DFT results

| crystal | symmetry | system | method | remark | result | experimental value |
|---|---|---|---|---|---|---|
| rock-salt NbC | - | - | PBEsol | - | calculated band gap 0.00 eV | band gap = 0 eV (NaCl type, a metal, no gap) |
| HfVGe2 | P4/mmm | - | PBEsol | not the ground state | net moment 0.15 μB/atom | - |
| hcp Hf | - | - | r²SCAN | - | resistivity from phonons at 300 K (in the basal plane) 27.74 μΩ cm; resistivity from phonons at 300 K (along c) 26.35 μΩ cm; electron-phonon coupling constant λ 0.383; electrons' mean free path at 300 K 5.541 nm | resistivity = 32 μΩ cm (hexagonal, single crystal, in the basal plane, 273 K), resistivity = 32.7 μΩ cm (hexagonal, single crystal, along c, 273 K), electron–phonon coupling constant = 0.34 (empirical, from tunnelling, Tc and specific heat) |
| cubic TlO₄Cl | F4̄3m | - | HSE06@PBE | - | calculated smallest direct gap 6.418 eV | - |
| 3C-SiC | - | - | r²SCAN | - | volume 10.4 Å³/atom | volume = 10.35 Å³/atom (diffraction) |
| rhombohedral RbTlO₂ | R3̄m | - | LDA | - | volume 15.9 Å³/atom | - |
| Ru | - | under 3 GPa pressure | SCAN | - | density of states within about 0.2 eV of the Fermi level 0.715 states/eV per atom; mean Fermi velocity 7.301 10⁵ m/s | - |
| AlB2-type HfB₂ | P6/mmm | under 7.5 GPa pressure | PBE | - | density of states within about 0.2 eV of the Fermi level 0.098 states/eV per atom; Drude plasma energy (mean over directions) 4.803 eV; Drude plasma energy (in the basal plane) 4.883 eV; Drude plasma energy (along c) 4.637 eV; resistivity times mean free path, ρλ (mean over directions) 21.19 10⁻¹⁶ Ω m²; resistivity times mean free path, ρλ (in the basal plane) 20.56 10⁻¹⁶ Ω m² | - |